Computed values

Task: estimate the DFT-r2SCAN result for hexagonal NbAlB4 [P6/mmm, #191].
Answer: K0 235 GPa

Task: estimate the DFT-PBE result for TbNiGa [P-62m].
Answer: K0 94 GPa

Task: estimate the DFT-r2SCAN result for Ba2ZnF6 [I4/mmm].
Answer: K0 67 GPa

Task: estimate the DFT-PBE result for GaF3 [R-3c].
Answer: K0 36 GPa
Experiment gives it a bulk modulus of 28 GPa (powder, angle-dispersive X-ray diffraction up to 10 GPa).

Q: What does r²SCAN+rVV10 give for cubic CsKSe [F-43m, #216]?
A: The K0 is 16 GPa.

Q: What does DFT-r2SCAN give for LaOsPH [P4/nmm]?
A: The K0 is 108 GPa.

Q: What does DFT-r2SCAN give for tetragonal YbIr2Si2 [I4/mmm, #139]?
A: The K0 is 171 GPa.

Q: What does DFT-PBE give for orthorhombic NdRu2B2 [Fddd, #70]?
A: The K0 is 175 GPa.

Task: estimate the DFT-r2SCAN result for Ti3Fe3BeGe2 [P-62m].
Answer: K0 134 GPa

Task: estimate the r²SCAN+rVV10 result for matlockite-type BaIF [P4/nmm, #129].
Answer: K0 35 GPa
Measurements on BaIF (P4/nmm) find a bulk modulus of 36 GPa (powder, high-pressure X-ray diffraction).

Q: What does r²SCAN+rVV10 give for Na2CuAuO4 [P2/c]?
A: The K0 is 79 GPa.

Task: estimate the DFT-r2SCAN result for half-Heusler ZrNiBi.
Answer: K0 115 GPa

Q: What does r²SCAN+rVV10 give for tetragonal PtSe [P42/mmc, #131]?
A: The K0 is 123 GPa.

Q: What does DFT-PBE give for tetragonal BaMg2Pb2 [P4/nmm, #129]?
A: The K0 is 32 GPa.

Q: What does DFT-r2SCAN give for L12 MgPt3?
A: The K0 is 205 GPa.

Task: estimate the r²SCAN+rVV10 result for LiCu3BrCl3 [R3m].
Answer: K0 47 GPa

Q: What does DFT-PBE give for Ti2TaNb [Fm-3m]?
A: The K0 is 141 GPa.

Task: estimate the DFT-PBE result for BaPbO3 [Imma].
Answer: K0 97 GPa

Q: What does DFT-r2SCAN give for cubic BaCeO3?
A: The K0 is 122 GPa.

Q: What does DFT-r2SCAN give for SrNi2 [Fd-3m]?
A: The K0 is 81 GPa.

Q: What does DFT-r2SCAN give for hexagonal Hf2Be4O [P-6m2, #187]?
A: The K0 is 143 GPa.

Q: What does DFT-r2SCAN give for KBaNb2O6 [P4/mmm]?
A: The K0 is 191 GPa.

Task: estimate the DFT-PBE result for orthorhombic Ti3OS [Cmcm, #63].
Answer: K0 175 GPa

Task: estimate the DFT-r2SCAN result for hexagonal LiNi3B2 [P6222, #180].
Answer: K0 195 GPa

Q: What does DFT-r2SCAN give for tetragonal Li4Pt2PbSi [P-4m2, #115]?
A: The K0 is 85 GPa.

Task: estimate the DFT-PBE result for hexagonal Sc2W3C5 [P63/mmc, #194].
Answer: K0 278 GPa

Q: What does DFT-PBE give for orthorhombic TiTaCo [Fddd, #70]?
A: The K0 is 183 GPa.

Q: What does r²SCAN+rVV10 give for monoclinic Mg2CdAs2 [Cm, #8]?
A: The K0 is 61 GPa.

Task: estimate the DFT-PBE result for tetragonal HfGeS [P4/nmm, #129].
Answer: K0 124 GPa

Q: What does DFT-PBE give for orthorhombic ScRuB4 [Cmmm, #65]?
A: The K0 is 236 GPa.

Task: estimate the DFT-r2SCAN result for cubic HfZr3CN3 [Pm-3m, #221].
Answer: K0 261 GPa

Q: What does DFT-r2SCAN give for NiAs-type BaO?
A: The K0 is 75 GPa.
When BaO (halite, Fm-3m) is measured, the bulk modulus is 66.2 GPa (isothermal).